Computed values

## CuIn₃As₂Se₂ (space group P-4m2)
PET-OMat-S (machine-learned potential) results
directionally averaged lattice thermal conductivity κL at 300 K: 6.475 W/(m·K)
in-plane (⊥ c) lattice thermal conductivity at 300 K: 6.965 W/(m·K)
lattice contribution to the c-axis thermal conductivity at 300 K: 5.495 W/(m·K)
average κL at 300 K (isotopically pure): 6.500 W/(m·K)

## In₄AlPAs₄ (space group Imm2), +2% uniaxial strain along [100]
PET-OMAD-S (machine-learned potential) results
remark: without LO-TO splitting
highest optical phonon frequency at Γ: 337 1/cm

## WSSe (space group P-6m2)
HSE06+D3 results
remark: without LO-TO splitting
highest optical phonon frequency at Γ: 448 1/cm
experimental value: WSSe (Janus 2H-type monolayer, P3m1): highest zone-centre phonon 423 cm⁻¹ (monolayer, 10 K, Raman)

## Lu₂S₂Te (space group Immm)
r²SCAN results
ω_max(Γ) of the simulation cell: 330.3 1/cm

## RbNaZnS₂ (space group C2/c)
r²SCAN results
total (electronic + ionic) dielectric constant: 9.4

## TaIr₅Al₄ (space group P4/mmm)
PET-OMAD-S (machine-learned potential) results
atomic volume: 13.8 Å3/atom

## Cd3Zn2Se4Te (space group Cm)
Stillinger-Weber (force field) results
compression modulus: 58 GPa

## Ba₂La₂InGa₃Al₄ (space group I4mm)
SG4 results
atomic volume: 26.0 Å3/atom

## Ge₃SeS₅ (space group P3m1), on the lattice of Pt3SeS5
LDA results
electronic DOS in a window of about ±0.2 eV centered on the Fermi energy: 0.138 states/eV per atom

## LiC₂N₃ (space group Cmcm)
MACE-MPA-0+D3(BJ) (machine-learned potential) results
compression modulus: 33 GPa

## Cd₂Hg₃STe₄ (space group Cm), -2.4% uniaxial strain along [010]
PBEsol0+SOC results
atomic volume: 31.3 Å3/atom

## MgZnO₂ (space group P6₃mc), at 6 GPa
HSE06 results
calculated minimum vertical band gap: 3.437 eV
experimental value: MgZnO2 (alloy, P63mc): band gap 4.5 eV (film)